First-principles data

Calculations on rhombohedral TiWCP [#160] with rev-vdW-DF2 yield a density of electronic states g(E) within roughly 0.2 eV on either side of the Fermi level of 0.527 states/eV per atom and an average Fermi velocity of 3.882 10⁵ m/s.
With SevenNet-l3i5 (machine-learned potential), we obtain for tetragonal SrCaRu2O6 [#121] (uniaxial strain ∥ [100]: -1.5%) a volume of 12 Å3/atom.
Calculations on diamond-cubic Ge [Fd-3m] with PBEsol+SOC yield a volume of 23 Å3/atom. Experiment gives it a volume of 22.63 Å³/atom (298 K, diffraction).
With revTPSS, we obtain for rhombohedral InGa2AlO6 [#146] (-1.2% (0001) biaxial strain) (remark: doubtful) an orientationally averaged effective hole mass (harmonic average) of 2.170 m_e.
With optB88-vdW, we obtain for hexagonal TaNb4P5 [#187] a calculated band gap E_g of 0.0 eV.
Calculations on B2 rhodium aluminide [#221] (at p = 2.5 GPa) with PBE yield a volume of 13 Å3/atom.
With PBEsol, we obtain for trigonal PdMn [#164] (remark: doubtful) a volume of 12 Å3/atom. Experimentally, PdMn (P4/mmm) has a volume of 14.84 Å³/atom (diffraction).
With PET-OMat-S (machine-learned potential), we obtain for La2MnVO6 [R-3] a min. optical phonon freq. at Γ (imag. as negative) of 42.79 1/cm.